Simulation summary

Q: What does PET-OMat-S (machine-learned potential) give for GdTaO$_{4}$ in P2/c, No. 13 ((001) plane strained biaxially by +1%)?
A: The atomic volume is 13.1 Å³/atom.
In the lab, unstrained GdTaO4 (P2/c) shows a volume of 12.61 Å³/atom (diffraction).

Task: estimate the MACE-MPA-0 (machine-learned potential) result for collinsite (Ca$_{2}$MgH$_{4}$P$_{2}$O$_{10}$).
Answer: E$_{f}$ -2.43 eV/atom

Task: estimate the LDA result for InAlPSb in Pmm2, No. 25 (uniaxial strain ε = -1% along [001]).
Answer: calculated bandgap energy 0.32 eV

Task: estimate the PET-OMAD-S (machine-learned potential) result for TiO2 in P3221 (-1.2% biaxial strain in the (11-20) plane).
Answer: atomic volume 19.2 Å³/atom
Measurements on unstrained TiO2 (P42/mnm) find a volume of 10.39 Å³/atom (300 K, diffraction).

Task: estimate the LDA result for a sheet of GaScS$_{3}$.
Answer: valence band maximum below the vacuum level 6.84 eV

Task: estimate the GGA-PBEsol result for InSc$_{5}$N$_{6}$ in Cm, No. 8.
Answer: E$_{f}$ -1.61 eV/atom

Task: estimate the r²SCAN result for Sn2Si4C5Ge in Pm (+2.4% uniaxial strain along [100], other dimensions held).
Answer: calculated bandgap energy 0.00 eV

Q: What does GGA-PBE give for PbNbO3 in Pm-3m?
A: The N(E) within ~0.2 eV of E$_{F}$ is 0.393 states/eV per atom.

Q: What does HSE06@PBE give for GaAlO$_{3}$ in Cm, No. 8 ((001) plane strained biaxially by -3%)?
A: The calculated smallest direct gap is 5.471 eV.
In the lab, GaAlO3 (alloy, R-3c) shows a band gap of 6.45 eV (film, XPS energy-loss onset).

Q: What does GGA-PBE give for LiBiCl$_{4}$ in C2/m, No. 12?
A: The m$_{e}$* is 0.76 m_e.

Q: What does GGA-PBEsol give for Hf$_{3}$ZrO$_{8}$ in I$\bar{4}$2m, No. 121 ((100) plane strained biaxially by +1.5%)?
A: The strain energy E$_{s}$ is 6.326 meV atom⁻¹ and the mean in-plane normal stress in the tension-positive convention is 5.822 GPa.

Task: estimate the RPBE+D3 result for GaAlNP in Pmc2$_{1}$, No. 26 ((001) plane strained biaxially by -0.75%).
Answer: atomic volume 15.4 Å³/atom

Q: What does AM05 give for HfSiO$_{4}$ in Cmmm, No. 65 (remark: without LO-TO splitting)?
A: The highest optical phonon frequency at Γ is 851 1/cm.
In the lab, HfSiO4 (I41/amd) shows a highest zone-centre phonon of 1022 cm⁻¹ (powder, Raman spectroscopy).

Task: estimate the r2SCAN+D4 result for BiSb$_{3}$Te$_{6}$ in R$\bar{3}$m, No. 166 (remark: doubtful: the gap is so narrow that the bands may be crossed or inverted).
Answer: calculated bandgap energy 0.11 eV
Experiment gives BiSb3Te6 (alloy, R-3m) a band gap of 0.17 eV (FTIR absorption edge).

Q: What does GGA-PBEsol give for HgTe in P6$_{3}$mc, No. 186?
A: The atomic volume is 34.6 Å³/atom.
Measurements on HgTe (F-43m) find a volume of 33.85 Å³/atom (diffraction).

Task: estimate the GGA-PBEsol result for rock-salt SnTe in Fm$\bar{3}$m, No. 225 ((0001) plane strained biaxially by +1.5%).
Answer: calculated bandgap energy 0.00 eV
When unstrained SnTe (Fm-3m) is measured, the band gap is 0.3 eV (0 K).

Q: What does HSE06@PBE give for Li2BiAsF12 in P-1?
A: The calculated bandgap energy is 4.95 eV.

Q: What does GGA-PBE give for GaAl$_{2}$P$_{3}$ in Cc, No. 9 ((010) plane strained biaxially by +3.6%)?
A: The calculated smallest direct gap is 1.756 eV.

Task: estimate the GFN1-xTB (tight binding) result for GeSi$_{5}$ in Pm, No. 6.
Answer: atomic volume 22.4 Å³/atom

Task: estimate the r²SCAN result for ReTe$_{2}$ in Pa$\bar{3}$, No. 205 (remark: doubtful: it includes the strain energy of another functional's geometry).
Answer: E$_{f}$ 0.21 eV/atom

Task: estimate the GGA-PBE result for Na$_{2}$P$_{2}$Te$_{3}$S$_{3}$ in Cm, No. 8 (remark: doubtful).
Answer: hole effective mass (harmonic mean over directions) 0.646 m_e

Task: estimate the LDA result for AlBSb$_{2}$ in R3m, No. 160.
Answer: E$_{f}$ 0.29 eV/atom

Task: estimate the r²SCAN result for VSnS$_{3}$Se in P3m1, No. 156 (remark: doubtful: it includes the strain energy of another functional's geometry).
Answer: E$_{f}$ -0.63 eV/atom

Q: What does r²SCAN give for SrIn2 in P6/mmm?
A: The N(E) within ~0.2 eV of E$_{F}$ is 0.491 states/eV per atom, the VRH shear modulus G is 17.99 GPa, the Hill-averaged Young's modulus is 44.30 GPa, the c$_{11}$ is 89.81 GPa, the c$_{12}$ is 22.39 GPa and the c$_{13}$ is 26.81 GPa.